DFT results

bismuth sesquioxide (P-42₁c, tetragonal) by an optimally tuned hybrid with spin-orbit coupling => calculated bandgap 2.69 eV; vs observed: band gap = 2.58 eV (β, tetragonal)
BaSc₂O (P-4m2, tetragonal), spin-paired calculation by r²SCAN => mean atomic volume 29.2 Å3/atom
V₂Ga₅ (P4/mbm, tetragonal) by r²SCAN+rVV10 => mean atomic volume 15.3 Å3/atom; vs observed: volume = 15.47 Å³/atom (diffraction)
Ca₇La₁₆BeSn₈O₄₈ (R3, rhombohedral) by a learned potential, on a structure that the potential relaxed and DFT didn't => V_MLIP (MLIP-relaxed geometry, not DFT-relaxed) 14.09 Å3/atom, MLIP formation energy (MLIP-relaxed structure, no DFT relaxation) -3.152 eV per atom, energy relative to competing phases from a machine-learning potential, on a geometry optimized with the potential but not with DFT 61 meV per atom